Benchmark for C4H2P2OCl4 (P-421m)

Volume. Measurements give 19.62 Å³/atom (193 K, diffraction). Calculations give 19.42 Å³/atom with r2SCAN+D4 and 18.96 Å³/atom with r2SCAN+rVV10.